First-principles data

Formula & Symmetry & System & Method & Remark & Result & experiment \\
\hline
monoclinic Sn$_2$GeSiO$_8$ & #12 & neutral vacancy on the oxygen sublattice (next to 1 Ge, 1 Si and 1 Sn), 36-atom simulation cell, with respect to the elemental phases & PBE+D3 & - & formation energy 3.42 eV & - \\
orthorhombic Ti$_2$NbCN$_2$ & #71 & (001) facet, 9.1 Å thin film & SevenNet-l3i5 (machine-learned potential) & - & surface energy 2.07 J/m² & - \\
PbSi3C4 & P3m1 & Ga substituting for Pb, 1 in 4 & GFN1-xTB (tight binding) & - & theoretical widest gap near the Fermi level 1.377 eV; theoretical gap between filled and empty levels 0.000 eV & - \\
rock-salt HfN & Fm-3m & (001) surface, 18.2 Å film & RPBE & doubtful: it includes the strain energy of another functional's geometry & surface energy 1.33 J/m² & - \\
rhombohedral KYF$_2$I$_2$ & #160 & sheet, 2-layer & PBE+D3(BJ) & - & cleavage energy 0.80 J/m² & - \\
MnFePdNi & P4mm & - & DFT-PBEsol & - & elastic constant C12 63.96 GPa; elastic constant C13 158.5 GPa; elastic constant C33 254.2 GPa; elastic constant C44 108.0 GPa; largest spin moment on one atom 3.452 μB; Poisson's ratio (Hill average) 0.311 & - \\
monoclinic ordered Ge$_{0.5}$Si$_{2.5}$N$_4$ & #6 & neutral vacancy on the silicon sublattice (site 2 of 5), 28-atom simulation cell, with respect to the elemental phases & DFT-PBEsol & - & formation energy 11.83 eV & - \\
MgCdZnTe3 & P3m1 & - & PBE+D3 & - & electron effective mass 0.09 electron masses & - \\
rhombohedral ordered Cd$_{0.5}$Zn$_{0.5}$Se & #160 & (11$\bar{2}$0) facet, 8.3 Å thin film & PBEsol+D3(BJ) & - & theoretical smallest direct gap 1.809 eV & bulk Cd0.5Zn0.5Se (alloy, F-43m): band gap 2.1 eV (experimental value quoted from Adachi's 2009 compilation) \\
trigonal Pt$_3$Se$_4$Te$_2$ & #156 & - & DFT-PBE & doubtful: it includes the strain energy of another functional's geometry & formation energy -0.31 eV per atom & - \\
germanium & - & - & DFT (LDA) & - & lattice constant a 5.632 Å; density 5.402 g/cm³; mean distance to the nearest neighbour 2.439 Å; mean distance from Ge to its 4 nearest neighbours 2.439 Å & a = 5.66 Å (diamond), density 5.323 g/cm³ (at STP) \\
trigonal PbSnSSe & #156 & phosphorus replacing selenium, on 1 of 9 sublattice sites & PET-OMat-S (machine-learned potential) & doubtful: it includes the strain energy of another functional's geometry & substitution energy 1.35 eV & - \\